Ga7PAs4Sb2 (space group R3m) / DFT-PBEsol / volume: 23.9 Å³ per atom
InAu (space group Pnma), uniaxially strained by +2.4% along [100] / DFT-PBEsol / volume: 20.8 Å³ per atom
Cu4U2Sb5 (space group I4/mmm) / DFT-PBEsol / volume: 20.2 Å³ per atom
HgMg3S4 (space group P-43m) / hybrid DFT (HSE06) / volume: 23.4 Å³ per atom
Ag3PO4 (space group P-43m) / MACE-MPA-0 (machine-learned potential) / volume: 15.0 Å³ per atom [expt.: Ag3PO4 (P-43n): volume 13.68 Å³/atom (diffraction)]
GeSi2 (space group P6_222) / hybrid DFT (HSE06) / volume: 16.2 Å³ per atom
Ni8IrCoNb2 (space group P-4m2) / DFT (r2SCAN) / volume: 11.9 Å³ per atom
Ti4IrNi3 (space group R-3m), +0.8% biaxial strain in the (0001) plane / hybrid DFT (HSE06) / volume: 13.8 Å³ per atom
TiAl2 (space group Cmmm), +0.75% biaxial strain in the (100) plane / DFT-PBEsol / volume: 15.7 Å³ per atom [expt.: unstrained TiAl2 (Cmmm): volume 16.09 Å³/atom (diffraction)]
Cu4Y2As5 (space group I4/mmm) / hybrid DFT (HSE06) / volume: 17.8 Å³ per atom
NbPdTe4 (space group Cm) / r²SCAN+rVV10 / volume: 26.4 Å³ per atom
C12H12N2S2 (space group P-1), at 3 GPa / r²SCAN+D3(BJ) / volume: 8.7 Å³ per atom
chalcopyrite MgSiN2, (001) plane strained biaxially by +1.2% / PET-OMAD-S (machine-learned potential) / volume: 10.7 Å³ per atom
Au2Cs2SeS5 (space group C2) / DFT (r2SCAN) / volume: 30.5 Å³ per atom
δ-Pd2Al3 (space group P-3m1), +1% uniaxial strain along [1-100] / DFT-PBEsol / volume: 15.9 Å³ per atom
argutite (GeO2) / DFT-PBEsol / volume: 9.4 Å³ per atom [expt.: volume 9.22 Å³/atom (diffraction)]